First-principles data

According to DFT-LDA, InGa2P3 (P3m1) (+0.8% biaxial strain in the (0001) plane) has a strain-induced change in total energy of 1.495 meV per atom and an avg. in-plane stress (+ = tension) of 1.387 GPa.

At the M06 level, Ga2SSe2 (#44) shows a calculated energy band gap of 3.0 eV.

According to r2SCAN meta-GGA, YGa3N4 (I-42m) (on the lattice of InGa3N4) has a frequency of the lowest Γ-point optical mode (negative values denote imaginary frequencies) of 171.5 cm^-1, a mean electronic dielectric constant ε∞ of 5.930, a direction-averaged n(0) of 2.435 and a double refraction (ne − no) of 0.011.

At the r2SCAN meta-GGA level, Ag2Ge2LaSr (#164) shows a mean atomic volume of 25 Å3/atom.

At the r2SCAN+rVV10 level, AgLiO4Sr2 (#123) (-1.5% uniaxial strain along [001]) shows a mean atomic volume of 14 Å3/atom.

According to DFT (PBEsol), CuRuSnTi (#119) has a single-crystal elastic constant C13 of 173.6 GPa, a single-crystal elastic constant C33 of 192.0 GPa, a single-crystal elastic constant C44 of 58.67 GPa, a Drude plasma energy ħω_p averaged over directions of 2.672 eV, a free-carrier plasma energy in the ab plane of 2.864 eV and an unscreened plasma frequency along c of 2.241 eV.

At the HSEsol level, Mg2Si2Y (#123) (-1.6% biaxial strain in the (001) plane) shows an electronic DOS in a window of about ±0.2 eV centered on the Fermi energy of 0.254 states/eV per atom, a strain-induced change in total energy of 6.199 meV per atom and an avg. in-plane stress (+ = tension) of -3.098 GPa.

At the DFT (PBEsol) level, gamma′-Fe3NPt shows an enthalpy of formation of -0.2 eV/atom.

At the DFT (PBEsol) level, OPdRb2Se (#44) (+5.4% shear strain between [010] and [001]) shows a frequency of the lowest Γ-point optical mode (negative values denote imaginary frequencies) of 49.10 cm^-1.

When MgO (Fm-3m) is measured, the volume is 9.28 Å³/atom (77 K, diffraction). According to PET-OMat-S (machine-learned potential), NiAs-type magnesia (#194) has a mean atomic volume of 10 Å3/atom.

According to DFT (PBEsol), Ir2RuW (#139) has an electronic DOS in a window of about ±0.2 eV centered on the Fermi energy of 0.678 states/eV per atom, a Fermi velocity averaged over the Fermi surface of 4.684 10⁵ m/s, a G_VRH of 225.5 GPa, a VRH Young's modulus of 562.2 GPa, a single-crystal elastic constant C11 of 585.6 GPa and a single-crystal elastic constant C12 of 277.3 GPa.

When RhSn2 (CoGe2 type) is measured, the density is 9.39 g/cm³ (low-temperature form). According to r2SCAN meta-GGA, RhSn2 (#225) has a lattice parameter a of 6.346 Å, a D_calc of 8.844 g/cm³ and a mean distance to the closest neighbouring atom of 2.748 Å.

According to r2SCAN+D3(BJ), PtS6SnTi (#146) (at 8 GPa) has a lattice parameter a of 6.004 Å, a unit-cell edge length c of 15.49 Å, a D_calc of 5.708 g/cm³, a mean distance to the closest neighbouring atom of 2.394 Å, a distance from sulfur to the closest atom in its first coordination shell of 2.376 Å and a first-shell S bond distance (max.) of 2.519 Å.

At the AK13 level, Hg3S2Te4Zn3 (#156) (remark: doubtful: the gap is so narrow that the bands may be crossed or inverted) shows a calculated Eg^dir of 0.047 eV.

According to vdW-DF2, Cu2SnBr6 (R-3) has a B0 of 15 GPa.

According to PBEsol+SOC, CuHf3Zn2 (#123) has an electronic DOS in a window of about ±0.2 eV centered on the Fermi energy of 0.916 states/eV per atom.

According to DFT (PBEsol), In2N4ScY (#8) has a B0 of 180 GPa.

According to PET-OMat-S (machine-learned potential), BiLiSr (#129) has a B0 of 29 GPa.

At the AM05 level, ordered Sn0.5Si0.5HfO4 (#65) shows a me* of 0.40 mₑ.

At the DFT (PBEsol) level, ordered In0.25Al0.75As0.25P0.75 (#160) (remark: without LO-TO splitting) shows a maximum zone-center phonon frequency (no LO-TO splitting) of 450 cm^-1.

At the r2SCAN meta-GGA level, Al2CuNiPt (#8) shows a mean atomic volume of 14 Å3/atom.

At the r2SCAN meta-GGA level, CuGeAsTe (R3m) shows a mean atomic volume of 25 Å3/atom.

In the lab, InTaO4 (P2/c) shows a highest zone-centre phonon of 829 cm⁻¹ (powder, Raman scattering). At the DFT (PBEsol) level, indium tantalate (#216) (remark: without LO-TO splitting) shows a maximum zone-center phonon frequency (no LO-TO splitting) of 999 cm^-1.

According to DFT (PBEsol), rhombohedral CuO2Sc (+1.5% biaxial strain in the (11-20) plane) (remark: without LO-TO splitting) has a maximum zone-center phonon frequency (no LO-TO splitting) of 665 cm^-1.

According to MACE-MPA-0 (machine-learned potential), AsBa3H3Mg3P2 (#146) has a B0 of 47 GPa.

According to rVV10, BTe (#166) has a mean atomic volume of 21 Å3/atom.

According to TASK, AlAs3GaIn (#156) has a me* of 0.09 mₑ.

In experiments on AgAlO2 (R-3m), the optical gap is 3.6 eV (powder, diffuse reflectance). According to r2SCAN meta-GGA, 3R-silver aluminum oxide has a calculated energy band gap of 1.9 eV.

At the HSE06 hybrid DFT level, CoTa3W2 (#123) shows a mean atomic volume of 16 Å3/atom.

According to HISS, F6MoV (#148) (+2.25% uniaxial strain along [11-20]) has a mean atomic volume of 15 Å3/atom.

According to RPA@r2SCAN, IrKTe2 (#164) has an enthalpy of formation of -0.6 eV/atom.

According to DFT-LDA, hexagonal Mn3Sn has a magnetization M of 1.0 μB per atom.